Compound  observed  Functional  Cell volume per atom [Å^3/atom]
rhombohedral lanthanum oxide fluoride  volume = 15.96 Å³/atom (diffraction)  MACE-MPA-0 (machine-learned potential)  16